Calculated properties

## monoclinic V2TiN3 (C2/m, no. 12)
DFT (r2SCAN) results
compression modulus: 272 GPa

## orthorhombic Cr3MgN4 (Cmmm, no. 65)
DFT (r2SCAN) results
compression modulus: 250 GPa

## Co2NiBeSi4 (R-3m)
DFT (r2SCAN) results
compression modulus: 194 GPa

## trigonal V6Sr4Ba6O25 (P3, no. 143)
DFT (r2SCAN) results
compression modulus: 58 GPa

## tetragonal W3Pd2MgBa6O18 (I4/mmm, no. 139)
DFT (r2SCAN) results
compression modulus: 128 GPa

## orthorhombic Pd3CsSe3 (Fmmm, no. 69)
DFT (r2SCAN) results
compression modulus: 23 GPa

## Au2TlAl3 (R-3m)
DFT (r2SCAN) results
compression modulus: 56 GPa

## AgReO4 (I41/a)
r2SCAN+rVV10 results
compression modulus: 56 GPa
measured: bulk modulus 31 GPa

## hexagonal W2TaRbSe6 (P63/mcm, no. 193)
r2SCAN+rVV10 results
compression modulus: 41 GPa

## Mg2Cu3Ge (P63/mmc)
DFT (r2SCAN) results
compression modulus: 104 GPa

## Na4In2Te3 (R-3m)
r2SCAN+rVV10 results
compression modulus: 24 GPa

## cubic Zn3Ni (Pm-3m, no. 221)
DFT (r2SCAN) results
compression modulus: 135 GPa

## monoclinic Co3NiTe8 (P2/m, no. 10)
DFT (r2SCAN) results
compression modulus: 68 GPa

## hexagonal PdBaSi (P-6m2, no. 187)
r2SCAN+rVV10 results
compression modulus: 66 GPa

## hexagonal LuCsTe2 (P63/mmc, no. 194)
r2SCAN+rVV10 results
compression modulus: 32 GPa

## hexagonal Sn4Ag4Ni (P-6m2, no. 187)
DFT (r2SCAN) results
compression modulus: 80 GPa

## rhombohedral InZn4Na3F12 (R3, no. 146)
r2SCAN+rVV10 results
compression modulus: 86 GPa

## hexagonal Pt3U (P63/mmc, no. 194)
DFT (r2SCAN) results
compression modulus: 205 GPa
measured: bulk modulus 209 GPa

## orthorhombic In2Cs3Sb3 (Cmcm, no. 63)
DFT (r2SCAN) results
compression modulus: 15 GPa

## orthorhombic Ti2MnLaO6 (Pmc21, no. 26)
DFT (r2SCAN) results
compression modulus: 174 GPa

## monoclinic SnCs2Se2S (C2/m, no. 12)
r2SCAN+rVV10 results
compression modulus: 16 GPa

## hexagonal ordered CaTe0.5Se0.5 (P63/mmc, no. 194)
r2SCAN+rVV10 results
compression modulus: 47 GPa

## triclinic La7BiNi8O32 (P1, no. 1)
r2SCAN+U results
compression modulus: 102 GPa

## CsRbTe2 (Pmc21)
r2SCAN+rVV10 results
compression modulus: 16 GPa

## rhombohedral YbBaO2 (R-3m, no. 166)
DFT (LDA) results
compression modulus: 118 GPa

## orthorhombic Tb2BaS4 (Pnma, no. 62)
DFT (r2SCAN) results
compression modulus: 64 GPa

## tetragonal BaLiTeF (P4/nmm, no. 129)
DFT (r2SCAN) results
compression modulus: 38 GPa

## orthorhombic AlSmO3 (Pnma, no. 62)
DFT (r2SCAN) results
compression modulus: 200 GPa
measured: bulk modulus 198 GPa (orthorhombic perovskite, Brillouin scattering)

## orthorhombic Hf4Ge2Si4SbTe (Amm2, no. 38)
DFT (r2SCAN) results
compression modulus: 111 GPa

## monoclinic Ti6Rb2O13 (C2/m, no. 12)
DFT (r2SCAN) results
compression modulus: 130 GPa

## triclinic MoVTlO6 (P-1, no. 2)
DFT (PBEsol) results
compression modulus: 41 GPa

## monoclinic ScLa4N5 (C2/m, no. 12)
DFT (r2SCAN) results
compression modulus: 112 GPa